With HSEsol, we obtain for Sr<sub>2</sub>TiFeO<sub>6</sub> (P4/mmm, tetragonal) a net spin moment of 0.40 μ_B/atom. Calculations on RbTl7Mn2O6 (C2/m) with r²SCAN yield a net spin moment of 0.00 μ_B/atom. With r²SCAN, we obtain for Hg<sub>4</sub>CoO<sub>5</sub> (C2/m, monoclinic) a net spin moment of 0.30 μ_B/atom. With PBEsol+U, we obtain for LiMn2InTe4 (I-42m) a net spin moment of 0.00 μ_B/atom. Calculations on a free-standing 2D crystal of iron(II) bromide (biaxial strain ε<sub>∥</sub> = +3%) with r²SCAN yield a net spin moment of 1.33 μ_B/atom. With GGA-PBE, we obtain for TiMn<sub>2</sub>Ir<sub>5</sub>C<sub>2</sub> (P4/mbm, tetragonal) a net spin moment of 0.00 μ_B/atom. With LDA, we obtain for a free-standing 2D crystal of chromium(III) chloride a net spin moment of 0.00 μ_B/atom. With GGA-PBE, we obtain for perovskite-type GdRh<sub>3</sub>B (-1.2% strain applied along the [001] axis) a net spin moment of 1.37 μ_B/atom. Experimentally, unstrained GdRh3B (cubic perovskite, Pm-3m) has a saturation moment per atom of 1.384 μB (powder, in a saturating field, SQUID magnetometry). Calculations on PbCNi<sub>3</sub> (Pm-3m, cubic) (constrained to the MgCNi<sub>3</sub> lattice) with GGA-PBE yield a net spin moment of 0.00 μ_B/atom. With GGA-PBE, we obtain for Sc<sub>2</sub>Mn<sub>21</sub>C<sub>6</sub> (Fm-3m, cubic) a net spin moment of 0.64 μ_B/atom. With GGA-PBE, we obtain for Ni<sub>4</sub>Mn<sub>3</sub>Al (Im-3m, cubic) a net spin moment of 1.61 μ_B/atom. With GGA-PBE, we obtain for LiCr<sub>2</sub>InF<sub>8</sub> (I422, tetragonal) (-1.2% biaxial strain parallel to (001)) a net spin moment of 0.67 μ_B/atom.